When rutile GeO2 (space group P42/mnm) (-0.8% uniaxial strain along [001]) is calculated with GGA-PBEsol, the calculated smallest direct gap is 1.660 eV. Experimentally, unstrained GeO2 (rutile, P42/mnm) has a band gap of 4.68 eV.
We ran r²SCAN on 3C-aluminum nitride (under uniaxial strain of +3% in the [001] direction) and found that its calculated smallest direct gap is 4.735 eV. Experimentally, AlN (F-43m) has a smallest direct gap of 5.93 eV (film, spectroscopic ellipsometry).
We ran PBEsol+SOC on Mo2Se3Te (space group P-6m2) and found that its calculated smallest direct gap is 0.570 eV. Experimentally, Mo2Se3Te (alloy, P63/mmc) has an optical gap of 1.42 eV (1 layer, photoluminescence peak).
When CuAu-ordered CuAlSe2 (space group P-4m2) is calculated with ωB97X, the calculated smallest direct gap is 6.503 eV. Experimentally, CuAlSe2 (chalcopyrite, I-42d) has a band gap of 2.65 eV (110 K).
We ran HSE06 on InGa2Al3As6 (space group P3m1, #156) (under biaxial strain of +4.5% in the (0001) plane, other dimensions fixed) and found that its calculated smallest direct gap is 0.920 eV, its energy relative to the unstrained cell is 47.65 meV/atom and its mean in-plane stress, positive in tension is 6.436 GPa.
When RuSbAs (space group Pmn21, #31) is calculated with HSE06, the calculated smallest direct gap is 1.256 eV, the shear modulus (Hill average) is 107.9 GPa, the Young's modulus (Hill average) is 261.9 GPa, the Poisson's ratio (Hill average) is 0.213, the longitudinal speed of sound in a polycrystal is 5.803 km/s and the transverse speed of sound in a polycrystal is 3.502 km/s.
When SrO4Cl2 (space group Ccce, #68) is calculated with N12-SX, the calculated smallest direct gap is 4.582 eV.
We ran HSE06 on Ge7Si (space group Cm, #8) (shear strain of +6.75% between the [100] and [010] directions) and found that its calculated smallest direct gap is 0.603 eV, its energy relative to the unstrained cell is 15.39 meV/atom and its shear stress is 3.231 GPa.
We ran HSEsol on Ag2CuAsSe4 (space group I-4, #82) and found that its calculated smallest direct gap is 0.543 eV and its hole mass (harmonic mean over directions) is 0.167 m_e.
When SnF2 (space group C2/m) is calculated with HISS, the calculated smallest direct gap is 3.612 eV.
When YGaN2 (space group R3m, #160) is calculated with LDA, the calculated smallest direct gap is 1.349 eV.
We ran HSE06 on MgCd2Te3 (space group Cmc21) (-0.75% uniaxial strain along [001]) and found that its calculated smallest direct gap is 2.169 eV.
When CsRhTe2 (space group R-3m, #166) is calculated with PBEsol0, the calculated smallest direct gap is 1.818 eV.
We ran rev-vdW-DF2 on In4Al3PAs6 (space group R3m) and found that its calculated smallest direct gap is 0.151 eV.
We ran HSE06 on Cd4SSeTe2 (space group R3m, #160) and found that its calculated smallest direct gap is 0.914 eV.
We ran GGA-PBEsol on Li2SiS3 (space group Cmc21, #36) (at 6 GPa) and found that its calculated smallest direct gap is 3.153 eV.
When Cs3TeO4F (space group P-43m, #215) is calculated with GGA-PBEsol, the calculated smallest direct gap is 3.140 eV.
When Cd2Zn3S2Se3 (space group Imm2, #44) (-2.25% strain along the [010] axis, no transverse cell relaxation) is calculated with HSE06, the calculated smallest direct gap is 2.126 eV.
We ran HSE06 on CdZnO2 (space group P63/mmc, #194) and found that its calculated smallest direct gap is 1.851 eV.
When KYSSe (space group R3m) is calculated with HSE06, the calculated smallest direct gap is 3.796 eV.
We ran r2SCAN0 on In5P3AsSb (space group R3m, #160) and found that its calculated smallest direct gap is 0.697 eV.
When Cu2CdGeTe4 (space group I-42m) is calculated with ωB97X, the calculated smallest direct gap is 4.695 eV.
When BaRhO6I (space group P312, #149) is calculated with AM05, the calculated smallest direct gap is 1.709 eV.
When Cs3H2F (space group Immm, #71) is calculated with PBE0-1/3+SOC, the calculated smallest direct gap is 5.115 eV.